{"formula": "garnet-type Ca3Dy2Ge3O12", "case": "(100) facet", "xc": "r2SCAN meta-GGA", "remark": "may be polar", "surface energy σ [J/m2]": 1.48}
{"formula": "ZrBr2", "sg": "P-1", "case": "(-221) surface", "xc": "r2SCAN+rVV10", "surface energy σ [J/m2]": 0.28}
{"formula": "W3Ge (tungsten germanide)", "sg": "P4/nmm", "case": "(001) facet", "xc": "r2SCAN meta-GGA", "work function Φ [eV]": 4.51}
{"formula": "Zn3In3As4Te2", "sg": "P-4m2", "case": "(001) facet", "xc": "r2SCAN+rVV10", "surface energy σ [J/m2]": 0.62}
{"formula": "BiSbSe2S", "sg": "P-6m2", "xc": "r2SCAN+D4", "formation energy per atom [eV atom⁻¹]": -0.34}
{"formula": "Ni", "sg": "P63/mmc", "measured": "Ni (Fm-3m): volume 10.94 Å³/atom (293 K, diffraction)", "xc": "r2SCAN meta-GGA", "V/N [Å³ per atom]": 10.6}
{"formula": "Fe3Al3Si2", "sg": "P-1", "xc": "r2SCAN meta-GGA", "ρ [g/cc]": 5.07, "energy relative to competing phases [meV/atom]": 33, "E_coh per atom [eV atom⁻¹]": 4.51, "DOS at the Fermi level [per eV per atom]": 0.11}
{"formula": "MnCrHfO7", "sg": "P-3", "xc": "r2SCAN+U+rVV10", "calculated VBM–CBM gap [eV]": 2.60}
{"formula": "AgSc3S4Cl2", "sg": "P1", "xc": "r2SCAN meta-GGA", "shear modulus [GPa]": 13, "Young modulus [GPa]": 34}
{"formula": "RbSr2Th2Ti4VO16", "sg": "P21/c", "xc": "r2SCAN meta-GGA", "formation energy per atom [eV atom⁻¹]": -3.40}
{"formula": "MnNi5", "sg": "Cmmm", "xc": "r2SCAN meta-GGA", "net magnetic moment μ [Bohr magnetons per atom]": 1.17}
{"formula": "BiSe2 (bismuth selenide)", "sg": "P-3m1", "xc": "DFT (PBEsol)", "net magnetic moment μ [Bohr magnetons per atom]": 0.00}
{"formula": "CuInI4 (copper indium iodide)", "sg": "I-4", "case": "hydrogen in an interstitial position", "xc": "the study of a defect (r2SCAN, against HSE06's band edges)", "formation energy of the defect with the Fermi level at mid-gap, under growth conditions that favour it [eV]": 2.13}
{"formula": "GaAl3Te6 (gallium aluminum telluride)", "sg": "P21", "xc": "r2SCAN+rVV10", "net magnetic moment μ [Bohr magnetons per atom]": 0.00}
{"formula": "Li2Ca5(CO3)6·2H2O", "sg": "P21/c", "xc": "HSE06+D3", "calculated direct gap Eg^dir [eV]": 7.09, "ρ [g/cc]": 2.55, "energy relative to competing phases [meV/atom]": 21}
{"formula": "(H3O)Hg(HF)F3", "sg": "P-3m1", "case": "(0001) facet", "xc": "r2SCAN+rVV10", "ionisation energy I at the semilocal level [eV]": 11.56, "semilocal EA [eV]": 10.37}
{"formula": "Ba2ZnHfGeO3", "sg": "P4/nmm", "xc": "DFT (PBEsol)", "shear modulus [GPa]": 60, "Young modulus [GPa]": 149}
{"formula": "Cs3BiO3 (cesium bismuth oxide)", "sg": "P213", "xc": "r2SCAN meta-GGA", "V/N [Å³ per atom]": 28.4}
{"formula": "Cs2CdZnSc2Se3S3", "sg": "Amm2", "xc": "r2SCAN meta-GGA", "V/N [Å³ per atom]": 27.6}
{"formula": "Si4O7Te", "sg": "Cm", "xc": "HSE06 hybrid DFT", "calculated VBM–CBM gap [eV]": 4.56}
{"formula": "YF3 (yttrium fluoride)", "sg": "P-3c1", "measured": "YF3 (Pnma): density 5.069 g/cm³, cohesive energy 6.14 eV per atom (heats of formation)", "xc": "r2SCAN meta-GGA", "ρ [g/cc]": 5.28, "energy relative to competing phases [meV/atom]": 27, "E_coh per atom [eV atom⁻¹]": 6.15}
{"formula": "half-Heusler TiIrAs", "sg": "F-43m", "xc": "r2SCAN meta-GGA", "net magnetic moment μ [Bohr magnetons per atom]": 0.00}
{"formula": "Sc4P3 (scandium phosphide)", "sg": "R-3m", "xc": "r2SCAN meta-GGA", "net magnetic moment μ [Bohr magnetons per atom]": 0.00}
{"formula": "KAg3Bi3AuCr16O56", "sg": "I4", "xc": "r2SCAN meta-GGA", "formation energy per atom [eV atom⁻¹]": -1.58}
{"formula": "TiRu3Ga3", "sg": "Cmcm", "xc": "r2SCAN meta-GGA", "bulk modulus B0 [GPa]": 205}
{"formula": "KAg3GaTa3O12", "sg": "P21/m", "case": "(11-1) facet", "xc": "DFT (PBEsol)", "surface energy σ [J/m2]": 0.90}
{"formula": "NbVN3 (niobium vanadium nitride)", "sg": "Cmcm", "xc": "r2SCAN meta-GGA", "remark": "the magnetic order is undecided", "maximum atomic magnetic moment μ_max [μB]": 0.45, "volume magnetization μ0M [T]": 0.00, "spin polarization ratio at the Fermi energy (absolute value) [%]": 0.00, "magnetic energy difference ΔE = E_other − EFM (lowest-energy other order) [meV per magnetic atom]": -2}
{"formula": "Cd2TeS", "sg": "R3m", "xc": "r2SCAN meta-GGA", "net magnetic moment μ [Bohr magnetons per atom]": 0.00}
{"formula": "ZnBeO2 (zinc beryllium oxide)", "sg": "I-42d", "xc": "r2SCAN meta-GGA", "ρ [g/cc]": 4.91, "energy relative to competing phases [meV/atom]": 43, "E_coh per atom [eV atom⁻¹]": 4.98}
{"formula": "Cr4GeS8", "sg": "I-4m2", "xc": "r2SCAN meta-GGA", "ρ [g/cc]": 3.72, "E_coh per atom [eV atom⁻¹]": 4.07}
{"formula": "SrBeF4 (strontium beryllium fluoride)", "sg": "P21/c", "xc": "HSE06 hybrid DFT", "calculated direct gap Eg^dir [eV]": 10.05}
{"formula": "CrB (chromium boride)", "sg": "Cmcm", "case": "(131) facet", "measured": "CrB (Cmcm): work function 3 eV (thermionic emission)", "xc": "r2SCAN meta-GGA", "work function Φ [eV]": 4.20}